First-principles data

Within DFT-HSE06, TiWCAs in P-6m2 is found to have an average volume per atom of 13.0 Å^3/atom.
Within BLYP, HfPdCuSn in F-43m is found to have an average volume per atom of 18.4 Å^3/atom.
Within rVV10, WMoSe4 in Cm is found to have an average volume per atom of 21.3 Å^3/atom.
Within PBEsol+U, layered lithium cobalt dioxide (+1.2% uniaxial deformation along [1-100]) is found to have an average volume per atom of 7.9 Å^3/atom. Measurements on unstrained LiCoO2 (R-3m) find a volume of 8.04 Å³/atom (298 K, diffraction).
Within DFT-PBEsol, HfTe in I41md is found to have an average volume per atom of 23.1 Å^3/atom.
Within DFT (LDA), CaSb2O6 (calcium metaantimonate) in C2/m is found to have an average volume per atom of 13.9 Å^3/atom. In the lab, CaSb2O6 (P-31m) shows a volume of 13.27 Å³/atom (294 K, diffraction).
Within OFR2, PbMgSSe in R3m is found to have an average volume per atom of 22.8 Å^3/atom.
Within OFR2, Sr2Ag in Pnnm is found to have an average volume per atom of 42.1 Å^3/atom.
Within HSE06+D3(BJ), La4AsPI4 in C2/m is found to have an average volume per atom of 33.7 Å^3/atom.
CdHfN2 in R-3m was studied in PET-OMat-S (machine-learned potential), where its average volume per atom equals 15.2 Å^3/atom.
Cs2TlCl3 in Immm ((001) plane strained biaxially by -1.5%) was studied in DFT-HSE06, where its average volume per atom equals 39.7 Å^3/atom.
Within DFT-PBEsol, NbPtAl2 in P4/mmm is found to have an average volume per atom of 15.3 Å^3/atom.